DFT results

At the HSE06 level, Sr2CaTeO6 in No. 148 shows a computed smallest direct band-gap energy E_g,dir of 5.58 eV, a bandgap calculated with spin–orbit coupling (SOC) of 5.39 eV and a computed direct gap E_g,dir with spin-orbit coupling included of 5.58 eV. Experiment gives Sr2CaTeO6 (monoclinic double perovskite, P21/c) a band gap of 3.75 eV (ceramic, UV-vis diffuse reflectance).
At the HSE06 level, NaZnCl3 in No. 15 shows a computed smallest direct band-gap energy E_g,dir of 5.82 eV and a bandgap calculated with spin–orbit coupling (SOC) of 5.81 eV.